Relaxed structures from a DFT study of Fe on Ge's site in GeSi (F-43m)

They can include metastable forms and reference structures, such as a clean host or a free molecule. Learned potentials proposed many of the starting structures, and made any amorphous part.

A periodic cell (FeGe63Si64, charge -1, atomic moments summing to 1.1 μB), relaxed in r2SCAN:
128
Lattice="-11.0936 0 11.0936 0 11.0936 11.0936 -11.0936 11.0936 0" pbc="T T T"
Ge -2.767 5.531 2.765
Si -12.474 12.478 4.146
Si -4.16 4.155 4.158
Si -6.936 6.934 4.158
Si -9.702 9.705 4.151
Ge -5.548 5.547 5.544
Ge -8.323 8.322 5.547
Ge -2.773 8.317 5.542
Ge -11.088 11.094 5.54
Ge -5.549 11.094 5.543
Ge -13.862 13.861 5.54
Si -6.934 4.158 6.932
Si -9.707 6.929 6.932
Si -4.161 6.933 6.933
Si -12.477 9.708 6.927
Si -6.935 9.707 6.933
Si -15.253 12.479 6.931
Si -9.709 12.483 6.933
Si -12.479 15.255 6.929
Ge -8.327 5.537 8.325
Ge -2.771 5.548 8.32
Ge -11.096 8.317 8.319
Ge -5.548 8.321 8.321
Ge -13.868 11.089 8.319
Ge -8.323 11.095 8.32
Ge -16.641 13.864 8.321
Ge -11.092 13.874 8.322
Si -9.71 4.136 9.706
Si -12.478 6.927 9.709
Si -6.935 6.929 9.704
Si -15.26 9.709 9.71
Si -9.708 9.704 9.706
Si -4.152 9.706 9.699
Si -18.034 12.483 9.709
Si -12.483 12.483 9.704
Si -6.935 12.483 9.706
Si -15.256 15.257 9.707
Si -9.71 15.268 9.708
Si -12.487 18.043 9.703
Fe -11.121 0.056 11.116
Ge -11.095 5.528 11.091
Ge -5.546 5.552 11.097
Ge -13.869 8.317 11.091
Ge -8.322 8.317 11.095
Ge -2.754 8.347 11.103
Ge -19.457 8.369 11.087
Ge -16.649 11.094 11.1
Ge -11.095 11.095 11.092
Ge -5.54 11.096 11.086
Ge -19.43 13.846 11.11
Ge -13.866 13.873 11.095
Ge -8.324 13.874 11.09
Ge -11.096 16.66 11.093
Si -20.838 12.377 12.411
Si -12.378 20.877 12.375
Si -12.477 4.131 12.474
Si -15.252 6.926 12.48
Si -9.711 6.924 12.475
Si -18.035 9.704 12.488
Si -12.481 9.704 12.478
Si -6.929 9.71 12.473
Si -15.255 12.483 12.478
Si -9.707 12.483 12.479
Si -4.146 12.479 12.472
Si -18.031 15.251 12.473
Si -12.48 15.267 12.476
Si -6.93 15.255 12.478
Si -15.247 18.042 12.472
Si -9.705 18.043 12.484
Ge -22.163 13.833 13.838
Ge -11.105 19.44 13.845
Ge -13.832 22.176 13.83
Ge -16.638 8.318 13.864
Ge -11.093 8.317 13.865
Ge -5.544 8.325 13.867
Ge -19.413 11.107 13.867
Ge -13.867 11.095 13.864
Ge -8.323 11.089 13.864
Ge -16.643 13.873 13.866
Ge -11.097 13.874 13.862
Ge -5.542 13.861 13.859
Ge -19.414 16.637 13.867
Ge -8.322 16.642 13.861
Ge -13.869 16.654 13.865
Si -12.482 6.926 15.249
Si -6.933 12.478 15.248
Si -20.806 15.247 15.246
Si -15.253 15.26 15.25
Si -12.477 18.043 15.245
Si -15.243 20.814 15.239
Si -15.253 9.706 15.251
Si -9.714 9.71 15.257
Si -18.026 12.484 15.255
Si -12.48 12.482 15.251
Si -9.707 15.257 15.252
Si -18.032 18.033 15.255
Ge -11.088 5.554 16.644
Ge -8.324 8.328 16.648
Ge -11.101 11.096 16.647
Ge -5.551 11.092 16.64
Ge -19.414 13.873 16.64
Ge -13.868 13.873 16.637
Ge -8.321 13.864 16.637
Ge -16.642 16.646 16.639
Ge -11.099 16.645 16.636
Ge -13.872 19.419 16.635
Si -12.491 9.705 18.031
Si -15.261 12.486 18.018
Si -9.71 12.485 18.031
Si -18.033 15.265 18.029
Si -12.479 15.252 18.026
Si -15.257 18.032 18.029
Si -20.814 18.055 18.046
Si -18.048 20.818 18.045
Ge -13.873 11.109 19.405
Ge -11.113 13.847 19.424
Ge -16.643 13.873 19.41
Ge -13.868 16.639 19.412
Ge -19.418 16.66 19.416
Ge -16.65 19.421 19.412
Ge -11.091 8.369 19.453
Ge -8.361 11.094 19.453
Si -12.416 12.378 20.829
Si -15.249 15.247 20.802
Si -18.048 18.055 20.81
Si -20.928 20.932 20.924
Ge -13.839 13.833 22.158
Ge -16.646 16.648 22.179

A periodic cell (FeGe26Si27), relaxed in r2SCAN:
54
Lattice="-8.3202 0 8.3202 0 8.3202 8.3202 -8.3202 8.3202 0" pbc="T T T"
Ge -2.76 0.033 2.76
Ge -5.545 2.792 2.759
Ge -8.315 5.568 2.757
Si -4.149 4.171 4.149
Si -6.923 6.954 4.14
Si -9.694 9.723 4.157
Ge -5.544 0.032 5.544
Ge -2.757 2.791 5.542
Ge -11.082 5.549 5.541
Ge -5.531 5.567 5.526
Ge -8.311 8.323 5.538
Ge -8.308 2.755 5.57
Si -6.915 4.175 6.913
Si -9.694 6.939 6.929
Si -4.146 6.953 6.919
Si -12.463 9.722 6.926
Si -6.924 9.714 6.926
Si -9.692 12.495 6.93
Ge -11.056 2.755 8.32
Ge -5.564 2.758 8.3
Ge -8.309 5.543 8.311
Ge -13.867 5.569 8.314
Ge -2.756 5.569 8.306
Ge -11.084 8.324 8.312
Ge -5.538 8.322 8.312
Ge -8.312 11.097 8.312
Fe -8.306 16.569 8.319
Si -15.347 9.616 9.597
Si -9.648 15.328 9.647
Si -9.707 4.177 9.706
Si -6.928 6.939 9.697
Si -12.48 6.955 9.702
Si -9.697 9.714 9.7
Si -4.159 9.723 9.697
Si -12.482 12.477 9.698
Si -6.932 12.498 9.694
Ge -8.318 2.761 11.058
Ge -5.54 5.55 11.084
Ge -11.092 5.57 11.09
Ge -8.31 8.324 11.088
Ge -13.877 8.357 11.066
Ge -11.082 11.103 11.085
Si -9.703 6.955 12.481
Si -12.47 9.724 12.475
Si -6.926 9.725 12.467
Si -15.246 12.479 12.464
Si -9.694 12.476 12.485
Si -12.471 15.249 12.473
Ge -8.314 5.571 13.868
Ge -11.063 8.355 13.883
Ge -13.86 11.104 13.863
Si -12.458 12.477 15.249
Si -15.298 15.328 15.299
Si -9.59 9.608 15.355

A periodic cell (FeGe26Si27), relaxed in HSE06 with forces of up to 0.12 eV/Å left:
54
Lattice="-8.3202 0 8.3202 0 8.3202 8.3202 -8.3202 8.3202 0" pbc="T T T"
Ge -0.016 2.745 2.739
Ge -2.782 0.025 2.764
Ge -2.784 5.551 2.766
Si -6.934 6.942 4.141
Si -4.171 4.17 4.151
Si -9.712 9.713 4.161
Ge -5.556 0.026 5.539
Ge -2.782 2.78 5.537
Ge -5.557 5.551 5.536
Ge -0.017 5.551 5.54
Ge -8.329 8.306 5.537
Ge -5.557 11.082 5.543
Si -6.94 4.157 6.916
Si -9.713 6.926 6.929
Si -4.161 6.943 6.912
Si -12.478 9.712 6.928
Si -6.945 9.699 6.927
Si -9.714 12.48 6.926
Ge -5.581 2.744 8.301
Ge -8.328 5.529 8.313
Ge -2.78 5.552 8.3
Ge -11.104 8.306 8.314
Ge -5.554 8.307 8.31
Ge -8.33 11.085 8.312
Ge -2.755 11.057 8.316
Ge -5.56 13.871 8.319
Fe -8.319 16.537 8.321
Si -15.367 9.604 9.595
Si -9.724 4.157 9.702
Si -12.498 6.941 9.709
Si -6.945 6.928 9.697
Si -9.714 9.7 9.697
Si -4.179 9.713 9.695
Si -12.496 12.46 9.701
Si -6.947 12.483 9.697
Si -9.679 15.301 9.66
Ge -5.559 5.53 11.082
Ge -13.897 8.347 11.063
Ge -8.331 8.307 11.089
Ge -11.098 11.081 11.085
Ge -5.559 11.1 11.084
Ge -8.328 13.871 11.083
Si -9.729 6.943 12.483
Si -12.489 9.708 12.473
Si -6.948 9.715 12.465
Si -15.261 12.46 12.466
Si -9.714 12.461 12.481
Si -12.489 15.23 12.473
Ge -11.078 8.35 13.885
Ge -8.33 11.058 13.888
Ge -11.098 13.85 13.863
Si -12.479 12.461 15.247
Si -15.3 15.301 15.282
Si -9.602 9.593 15.359

A periodic cell (FeGe26Si27, net moment 4 μB), relaxed in HSE06:
54
Lattice="-8.3202 0 8.3202 0 8.3202 8.3202 -8.3202 8.3202 0" pbc="T T T"
Ge -2.756 0.03 2.74
Si -6.935 6.945 4.143
Si -9.695 9.713 4.149
Si -4.171 4.17 4.151
Ge -2.798 2.752 5.524
Ge -0.028 5.526 5.529
Ge -5.559 5.553 5.54
Ge -8.327 8.311 5.539
Ge -5.584 0.03 5.563
Si -6.944 4.157 6.92
Si -9.715 6.93 6.928
Si -4.158 6.945 6.911
Si -12.494 9.711 6.945
Si -6.939 9.706 6.921
Si -9.728 12.448 6.912
Ge -5.571 2.771 8.323
Ge -8.328 5.537 8.314
Ge -2.788 5.529 8.29
Ge -11.103 8.311 8.316
Ge -5.554 8.31 8.306
Ge -8.33 11.083 8.311
Ge -5.552 13.848 8.33
Fe -8.319 16.58 8.322
Si -9.721 4.157 9.698
Si -12.5 6.944 9.706
Si -6.943 6.934 9.698
Si -15.291 9.686 9.676
Si -9.72 9.707 9.703
Si -4.167 9.712 9.678
Si -12.495 12.469 9.693
Si -6.935 12.452 9.709
Si -9.713 15.173 9.698
Ge -8.316 2.774 11.072
Ge -5.556 5.54 11.085
Ge -11.102 5.553 11.082
Ge -8.335 8.31 11.087
Ge -13.886 8.352 11.076
Ge -11.107 11.092 11.094
Ge -5.545 11.073 11.097
Ge -8.314 13.847 11.095
Si -9.729 6.944 12.482
Si -12.489 9.689 12.474
Si -6.964 9.714 12.474
Si -15.268 12.469 12.467
Si -9.705 12.469 12.48
Si -12.489 15.246 12.473
Ge -11.089 8.357 13.871
Ge -13.867 11.092 13.856
Ge -8.348 11.085 13.875
Ge -11.101 13.858 13.86
Si -15.268 15.172 15.245
Si -9.677 9.675 15.28
Si -12.479 12.47 15.256
Ge -11.086 11.084 16.616

A periodic cell (FeGe26Si27, charge -1, net moment 1 μB), relaxed in HSE06:
54
Lattice="-8.3202 0 8.3202 0 8.3202 8.3202 -8.3202 8.3202 0" pbc="T T T"
Ge -2.763 5.51 2.751
Ge -5.526 8.31 2.796
Ge -8.298 11.044 2.754
Si -4.168 4.153 4.153
Si -6.929 6.921 4.162
Si -9.71 9.71 4.162
Ge -8.326 8.303 5.545
Ge -11.092 11.095 5.55
Ge -5.569 5.51 5.559
Si -6.958 4.103 6.931
Si -9.714 6.915 6.928
Si -4.171 6.926 6.913
Si -12.482 9.71 6.931
Si -6.939 9.709 6.924
Si -9.711 12.498 6.93
Fe -8.333 0.052 8.31
Ge -8.328 5.511 8.313
Ge -2.755 5.579 8.323
Ge -11.099 8.303 8.315
Ge -5.557 8.304 8.309
Ge -13.894 11.039 8.342
Ge -8.327 11.093 8.314
Si -9.633 15.332 9.645
Si -9.709 4.103 9.684
Si -12.481 6.92 9.712
Si -6.944 6.919 9.696
Si -15.266 9.562 9.707
Si -9.719 9.709 9.701
Si -4.173 9.712 9.689
Si -12.486 12.478 9.685
Si -6.944 12.501 9.697
Ge -8.333 8.305 11.083
Ge -2.765 8.333 11.07
Ge -11.107 11.095 11.09
Ge -5.564 11.094 11.076
Ge -13.87 13.852 11.09
Ge -8.341 13.891 11.072
Si -9.729 6.926 12.469
Si -12.49 9.702 12.472
Si -6.952 9.713 12.466
Si -15.275 12.48 12.476
Si -9.705 12.488 12.463
Si -12.492 15.262 12.47
Ge -11.127 8.322 13.833
Ge -8.318 5.575 13.881
Ge -5.573 8.333 13.876
Ge -13.872 11.095 13.856
Ge -8.376 11.056 13.857
Ge -11.112 13.855 13.852
Si -9.717 9.6 15.232
Si -12.498 12.486 15.259
Si -15.327 15.334 15.32
Ge -11.098 11.051 16.586
Ge -13.897 13.896 16.62

A periodic cell (FeGe26Si27, charge -2, net moment 2 μB), relaxed in HSE06:
54
Lattice="-8.3202 0 8.3202 0 8.3202 8.3202 -8.3202 8.3202 0" pbc="T T T"
Si -6.927 6.942 4.131
Si -9.696 9.716 4.134
Si -4.16 4.176 4.16
Ge -8.317 8.316 5.535
Ge -11.109 11.065 5.535
Ge -5.552 5.561 5.552
Ge -8.311 13.86 5.568
Si -6.931 4.154 6.932
Si -9.71 6.938 6.93
Si -4.126 6.941 6.925
Si -12.511 9.713 6.946
Si -6.924 9.709 6.927
Si -9.724 12.462 6.917
Fe -8.317 0.015 8.322
Ge -8.318 5.544 8.323
Ge -11.107 8.315 8.323
Ge -5.529 8.314 8.316
Ge -8.321 11.086 8.32
Ge -11.064 13.865 8.332
Ge -5.574 13.866 8.306
Ge -13.878 11.094 8.364
Si -9.565 15.256 9.577
Si -9.71 4.154 9.708
Si -12.515 6.944 9.712
Si -6.927 6.941 9.712
Si -15.319 9.676 9.654
Si -9.714 9.709 9.715
Si -4.131 9.711 9.699
Si -12.474 12.494 9.695
Si -6.919 12.465 9.721
Ge -11.023 16.611 11.029
Ge -11.092 5.562 11.085
Ge -8.324 8.314 11.109
Ge -13.894 8.377 11.07
Ge -16.6 11.099 11.088
Ge -11.103 11.098 11.108
Ge -5.533 11.068 11.104
Ge -13.853 13.869 11.106
Ge -8.331 13.861 11.073
Si -9.717 6.94 12.509
Si -12.48 9.681 12.48
Si -6.94 9.714 12.505
Si -15.264 12.494 12.485
Si -9.691 12.493 12.48
Si -12.479 15.296 12.481
Ge -11.067 8.378 13.891
Ge -13.852 11.098 13.857
Ge -8.357 11.094 13.875
Ge -11.104 13.866 13.857
Ge -13.934 16.611 13.934
Si -9.641 9.674 15.309
Si -12.481 12.493 15.271
Si -15.395 15.254 15.382
Ge -11.081 11.089 16.6

A periodic cell (FeGe26Si27, charge -4), relaxed in HSE06:
54
Lattice="-8.3202 0 8.3202 0 8.3202 8.3202 -8.3202 8.3202 0" pbc="T T T"
Si -6.939 6.896 4.098
Si -9.711 9.702 4.114
Si -4.169 4.147 4.151
Ge -8.322 8.29 5.513
Ge -11.101 11.054 5.543
Ge -5.572 5.527 5.553
Si -6.94 4.088 6.927
Si -9.719 6.91 6.922
Si -4.119 6.896 6.92
Si -12.53 9.7 6.932
Si -6.935 9.692 6.92
Si -9.732 12.493 6.912
Fe -8.332 0.227 8.308
Ge -8.329 5.495 8.314
Ge -11.129 8.289 8.319
Ge -5.527 8.29 8.307
Ge -8.33 11.091 8.312
Ge -13.882 11.055 8.399
Ge -11.01 13.905 8.379
Si -9.404 15.411 9.4
Si -15.341 9.565 9.634
Si -9.717 4.087 9.7
Si -12.545 6.898 9.701
Si -6.938 6.913 9.703
Si -9.723 9.692 9.706
Si -4.128 9.699 9.697
Si -12.472 12.505 9.684
Si -6.93 12.497 9.709
Ge -8.398 13.899 10.998
Ge -10.987 16.569 10.977
Ge -11.09 5.528 11.067
Ge -8.335 8.29 11.114
Ge -13.894 8.351 11.07
Ge -16.566 11.058 11.084
Ge -11.117 11.088 11.101
Ge -5.559 11.058 11.08
Ge -13.846 13.859 11.115
Si -9.723 6.895 12.522
Si -12.491 9.67 12.471
Si -6.944 9.7 12.511
Si -15.275 12.504 12.489
Si -9.701 12.497 12.458
Si -12.486 15.337 12.475
Ge -13.861 11.088 13.845
Ge -11.13 13.852 13.833
Ge -11.093 8.347 13.868
Ge -8.408 11.055 13.866
Ge -16.586 13.899 13.947
Ge -13.987 16.568 13.972
Si -9.644 9.568 15.304
Si -12.504 12.498 15.264
Si -15.572 15.411 15.547
Ge -11.092 11.051 16.55
Ge -13.968 13.904 16.56

A periodic cell (FeGe26Si27, charge -4, net moment 2 μB), relaxed in HSE06:
54
Lattice="-8.3202 0 8.3202 0 8.3202 8.3202 -8.3202 8.3202 0" pbc="T T T"
Si -6.951 6.906 4.116
Si -9.725 9.701 4.123
Si -4.17 4.144 4.152
Ge -5.569 5.53 5.55
Ge -8.332 8.299 5.524
Ge -2.78 8.32 5.541
Ge -11.086 11.078 5.556
Si -6.935 4.092 6.923
Si -9.719 6.904 6.922
Si -4.136 6.901 6.937
Si -12.518 9.702 6.917
Si -6.935 9.698 6.92
Si -9.713 12.518 6.929
Fe -8.347 0.199 8.296
Ge -8.328 5.49 8.312
Ge -11.116 8.299 8.309
Ge -5.542 8.298 8.317
Ge -8.328 11.091 8.313
Ge -13.883 11.043 8.385
Ge -11.026 13.909 8.394
Si -9.516 15.444 9.51
Si -9.718 4.092 9.705
Si -12.523 6.905 9.691
Si -6.938 6.903 9.704
Si -15.305 9.581 9.657
Si -9.721 9.698 9.707
Si -4.139 9.699 9.71
Si -12.475 12.488 9.667
Si -6.946 12.522 9.696
Ge -8.41 13.91 11.014
Ge -11.048 16.553 11.037
Ge -11.091 5.529 11.074
Ge -13.884 8.33 11.077
Ge -8.324 8.298 11.102
Ge -16.58 11.039 11.076
Ge -11.116 11.089 11.104
Ge -5.574 11.077 11.067
Ge -13.858 13.83 11.105
Si -9.704 6.9 12.507
Si -12.489 9.66 12.473
Si -6.93 9.699 12.503
Si -15.296 12.485 12.484
Si -9.683 12.487 12.46
Si -12.49 15.289 12.473
Ge -13.858 11.089 13.845
Ge -11.119 13.829 13.842
Ge -8.392 11.047 13.864
Ge -16.568 13.907 13.935
Ge -13.925 16.553 13.914
Si -9.698 9.61 15.262
Si -12.503 12.489 15.279
Si -15.456 15.444 15.443
Ge -11.099 11.05 16.567
Ge -13.949 13.913 16.551

A periodic cell (FeGe26Si27, charge -3, net moment 1 μB), relaxed in HSE06:
54
Lattice="-8.3202 0 8.3202 0 8.3202 8.3202 -8.3202 8.3202 0" pbc="T T T"
Si -6.932 6.925 4.131
Si -9.701 9.716 4.128
Si -4.16 4.166 4.16
Ge -8.318 8.315 5.533
Ge -11.1 11.066 5.544
Ge -5.558 5.543 5.56
Si -6.932 4.125 6.94
Si -9.711 6.932 6.929
Si -4.13 6.923 6.936
Si -12.516 9.714 6.941
Si -6.923 9.713 6.926
Si -9.722 12.483 6.918
Fe -8.334 0.202 8.306
Ge -8.319 5.529 8.322
Ge -11.108 8.315 8.323
Ge -5.529 8.315 8.32
Ge -8.319 11.094 8.321
Ge -13.868 11.081 8.392
Ge -11.023 13.901 8.362
Si -9.435 15.366 9.449
Si -9.702 4.125 9.707
Si -12.512 6.927 9.707
Si -6.927 6.933 9.714
Si -15.294 9.62 9.68
Si -9.714 9.713 9.718
Si -4.122 9.713 9.704
Si -12.462 12.517 9.694
Si -6.919 12.488 9.721
Ge -8.36 13.899 11.032
Ge -10.985 16.592 10.993
Ge -11.083 5.543 11.08
Ge -8.32 8.315 11.111
Ge -13.872 8.35 11.091
Ge -16.573 11.085 11.097
Ge -11.106 11.105 11.111
Ge -5.541 11.068 11.096
Ge -13.84 13.879 11.12
Si -9.705 6.921 12.508
Si -12.479 9.683 12.481
Si -6.934 9.715 12.514
Si -15.264 12.515 12.497
Si -9.692 12.516 12.464
Si -12.477 15.342 12.483
Ge -11.116 13.874 13.845
Ge -11.092 8.342 13.865
Ge -13.849 11.104 13.855
Ge -8.378 11.092 13.863
Ge -16.6 13.895 13.932
Ge -13.969 16.591 13.972
Si -9.689 9.648 15.26
Si -12.497 12.517 15.271
Si -15.522 15.365 15.515
Ge -11.093 11.088 16.578
Ge -13.934 13.903 16.598

A periodic cell (FeGe26Si27, charge -2), relaxed in HSE06 with forces of up to 0.15 eV/Å left:
54
Lattice="-8.3202 0 8.3202 0 8.3202 8.3202 -8.3202 8.3202 0" pbc="T T T"
Ge -2.752 5.499 2.76
Ge -5.474 8.288 2.846
Si -4.159 4.137 4.161
Si -6.924 6.901 4.162
Si -9.705 9.712 4.157
Ge -8.314 8.303 5.544
Ge -2.839 8.286 5.481
Ge -5.56 5.499 5.567
Ge -11.076 11.09 5.565
Si -6.939 4.079 6.939
Si -9.7 6.915 6.941
Si -4.158 6.902 6.933
Si -12.485 9.711 6.937
Si -6.936 9.712 6.939
Si -9.708 12.524 6.932
Fe -8.331 0.297 8.311
Ge -8.32 5.488 8.32
Ge -11.096 8.303 8.326
Ge -5.543 8.304 8.319
Ge -8.317 11.117 8.323
Ge -13.889 11.019 8.38
Ge -11.02 13.939 8.37
Si -9.468 15.492 9.489
Si -9.698 4.079 9.704
Si -12.478 6.9 9.716
Si -6.939 6.913 9.701
Si -15.24 9.46 9.736
Si -9.702 9.712 9.704
Si -4.149 9.715 9.701
Si -12.471 12.498 9.687
Si -6.928 12.529 9.712
Ge -8.369 13.94 11.028
Ge -11.031 16.632 11.034
Ge -8.321 8.305 11.097
Ge -16.579 11.024 11.082
Ge -11.091 11.108 11.091
Ge -5.562 11.088 11.076
Ge -13.852 13.862 11.108
Si -9.707 6.902 12.482
Si -12.476 9.728 12.484
Si -6.937 9.715 12.488
Si -15.271 12.502 12.494
Si -9.693 12.512 12.459
Si -12.481 15.298 12.48
Ge -8.386 11.046 13.867
Ge -13.868 11.108 13.871
Ge -16.59 13.938 13.939
Ge -11.108 13.866 13.854
Ge -13.927 16.632 13.929
Si -9.739 9.522 15.206
Si -12.497 12.509 15.27
Si -15.476 15.492 15.489
Ge -11.083 11.042 16.575
Ge -13.934 13.941 16.592

A periodic cell (FeGe26Si27, charge -1, net moment 3 μB), relaxed in HSE06:
54
Lattice="-8.3202 0 8.3202 0 8.3202 8.3202 -8.3202 8.3202 0" pbc="T T T"
Ge -2.728 0.011 2.728
Si -6.926 6.949 4.134
Si -9.69 9.72 4.145
Si -4.161 4.17 4.159
Ge -2.78 2.758 5.539
Ge -11.096 5.556 5.545
Ge -5.549 5.561 5.543
Ge -8.316 8.316 5.536
Ge -8.32 13.848 5.542
Ge -5.592 0.011 5.594
Si -6.929 4.163 6.928
Si -9.706 6.944 6.935
Si -4.14 6.947 6.921
Si -6.927 9.709 6.926
Si -9.714 12.468 6.928
Si -12.494 9.72 6.95
Ge -8.319 5.545 8.321
Ge -11.104 8.316 8.325
Ge -5.536 8.317 8.315
Ge -13.876 11.102 8.35
Ge -8.32 11.082 8.32
Ge -11.097 13.853 8.319
Ge -5.542 13.851 8.317
Fe -8.31 16.602 8.328
Si -9.713 4.163 9.711
Si -12.504 6.948 9.716
Si -6.933 6.945 9.707
Si -15.303 9.699 9.663
Si -9.713 9.709 9.714
Si -4.147 9.721 9.691
Si -12.487 12.485 9.704
Si -6.928 12.471 9.711
Si -9.666 15.198 9.668
Ge -11.094 5.561 11.095
Ge -5.541 5.559 11.099
Ge -8.324 8.316 11.104
Ge -13.888 8.375 11.072
Ge -16.61 11.106 11.086
Ge -11.101 11.098 11.104
Ge -5.543 11.079 11.099
Ge -8.323 13.848 11.099
Si -9.717 6.948 12.504
Si -12.479 9.691 12.482
Si -6.95 9.72 12.496
Si -15.255 12.485 12.474
Si -9.701 12.482 12.491
Si -12.478 15.279 12.483
Ge -11.071 8.374 13.89
Ge -13.856 11.098 13.86
Ge -8.351 11.099 13.881
Si -9.651 9.686 15.304
Si -12.468 12.481 15.261
Si -15.296 15.197 15.292
Ge -11.078 11.095 16.61

A periodic cell (FeGe26Si27), relaxed in DD-RSH-CAM with forces of up to 0.19 eV/Å left:
54
Lattice="-8.3202 0 8.3202 0 8.3202 8.3202 -8.3202 8.3202 0" pbc="T T T"
Ge -2.805 0.065 2.775
Si -6.939 6.953 4.138
Si -4.17 4.166 4.151
Si -9.707 9.723 4.168
Ge -5.538 0.063 5.527
Ge -2.768 2.799 5.55
Ge -5.569 5.549 5.526
Ge -8.329 8.315 5.54
Si -6.945 4.147 6.912
Si -9.71 6.93 6.931
Si -4.18 6.947 6.9
Si -12.467 9.726 6.938
Si -6.939 9.711 6.922
Si -9.702 12.501 6.937
Ge -5.6 2.731 8.316
Ge -13.837 5.536 8.319
Ge -8.33 5.525 8.312
Ge -2.819 5.542 8.299
Ge -11.099 8.31 8.315
Ge -5.563 8.31 8.31
Ge -8.33 11.089 8.312
Fe -8.321 16.405 8.324
Si -15.353 9.583 9.612
Si -9.715 4.147 9.71
Si -12.486 6.947 9.722
Si -6.949 6.926 9.692
Si -9.72 9.71 9.701
Si -4.194 9.73 9.682
Si -12.525 12.448 9.688
Si -6.958 12.503 9.684
Si -9.792 15.236 9.73
Ge -11.094 5.55 11.094
Ge -5.561 5.543 11.083
Ge -8.328 8.314 11.081
Ge -13.884 8.368 11.074
Ge -16.63 11.059 11.061
Ge -11.11 11.1 11.085
Ge -5.572 11.121 11.073
Ge -8.346 13.88 11.088
Si -9.722 6.952 12.48
Si -12.484 9.704 12.476
Si -6.954 9.726 12.455
Si -15.266 12.462 12.458
Si -9.713 12.459 12.489
Si -12.488 15.236 12.474
Ge -8.319 5.565 13.859
Ge -11.089 8.363 13.878
Ge -13.868 11.1 13.857
Ge -8.352 11.056 13.888
Ge -11.096 13.861 13.863
Si -15.186 15.235 15.218
Si -9.618 9.578 15.34
Si -12.451 12.443 15.258
Ge -11.055 11.048 16.625

A periodic cell (FeGe26Si27, net moment 4 μB), relaxed in DD-RSH-CAM:
54
Lattice="-8.3202 0 8.3202 0 8.3202 8.3202 -8.3202 8.3202 0" pbc="T T T"
Ge -5.533 5.525 0.012
Ge -2.761 0.025 2.74
Si -6.935 6.95 4.141
Si -9.695 9.714 4.143
Si -4.171 4.168 4.15
Ge -2.796 2.752 5.525
Ge -0.031 5.523 5.52
Ge -5.562 5.555 5.536
Ge -8.326 8.318 5.54
Ge -5.579 0.024 5.562
Si -6.94 4.153 6.92
Si -9.711 6.932 6.928
Si -4.169 6.95 6.912
Si -12.497 9.713 6.948
Si -6.936 9.714 6.919
Si -9.727 12.452 6.915
Ge -5.569 2.776 8.332
Ge -8.33 5.53 8.312
Ge -2.804 5.526 8.286
Ge -11.099 8.316 8.316
Ge -5.561 8.316 8.31
Ge -8.33 11.085 8.312
Fe -8.321 16.567 8.32
Si -9.719 4.152 9.705
Si -6.948 6.929 9.695
Si -12.495 6.951 9.711
Si -15.277 9.698 9.688
Si -9.722 9.713 9.706
Si -4.164 9.716 9.676
Si -12.497 12.469 9.69
Si -6.934 12.457 9.705
Si -9.747 15.138 9.726
Ge -8.305 2.776 11.076
Ge -5.559 5.54 11.083
Ge -11.101 5.555 11.084
Ge -8.331 8.317 11.084
Ge -13.881 8.357 11.081
Ge -11.113 11.095 11.096
Ge -5.548 11.075 11.096
Ge -8.313 13.842 11.104
Si -9.726 6.949 12.478
Si -12.486 9.683 12.475
Si -6.965 9.715 12.48
Si -15.27 12.469 12.468
Si -9.708 12.468 12.481
Si -12.488 15.244 12.473
Ge -11.094 8.354 13.868
Ge -13.864 11.094 13.85
Ge -8.355 11.093 13.873
Ge -11.099 13.859 13.864
Si -15.235 15.138 15.216
Si -9.695 9.691 15.263
Si -12.478 12.466 15.255
Ge -11.086 11.091 16.611

A periodic cell (FeGe26Si27, charge -1, net moment 1 μB), relaxed in DD-RSH-CAM:
54
Lattice="-8.3202 0 8.3202 0 8.3202 8.3202 -8.3202 8.3202 0" pbc="T T T"
Ge -2.771 0.014 2.756
Ge -2.764 5.516 2.753
Ge -5.532 8.316 2.79
Ge -8.3 11.05 2.754
Si -4.168 4.154 4.153
Si -6.93 6.925 4.161
Si -9.709 9.712 4.162
Ge -8.327 8.304 5.545
Ge -5.567 5.516 5.558
Ge -11.09 11.096 5.552
Si -6.955 4.108 6.927
Si -9.715 6.914 6.927
Si -4.17 6.93 6.914
Si -12.481 9.711 6.933
Si -6.937 9.71 6.922
Si -9.709 12.499 6.932
Fe -8.333 0.022 8.31
Ge -8.329 5.51 8.312
Ge -2.763 5.571 8.322
Ge -11.097 8.304 8.315
Ge -5.559 8.304 8.31
Ge -13.894 11.045 8.341
Ge -8.327 11.09 8.314
Si -9.713 4.108 9.686
Si -12.482 6.924 9.711
Si -6.944 6.916 9.697
Si -15.256 9.601 9.718
Si -9.72 9.711 9.703
Si -4.172 9.714 9.686
Si -12.491 12.476 9.681
Si -6.946 12.5 9.696
Si -9.672 15.29 9.684
Ge -8.331 8.305 11.082
Ge -11.109 11.097 11.092
Ge -5.565 11.093 11.075
Ge -13.869 13.851 11.091
Ge -8.338 13.883 11.079
Si -9.728 6.931 12.47
Si -12.489 9.698 12.472
Si -6.955 9.716 12.467
Si -15.28 12.478 12.472
Si -9.701 12.486 12.466
Si -12.492 15.267 12.47
Ge -11.121 8.329 13.841
Ge -11.114 13.854 13.85
Ge -8.321 5.568 13.873
Ge -5.567 8.335 13.869
Ge -13.87 11.098 13.853
Ge -8.379 11.06 13.858
Si -9.725 9.632 15.225
Si -12.494 12.483 15.263
Si -15.287 15.29 15.28
Ge -11.097 11.055 16.583
Ge -13.889 13.887 16.622
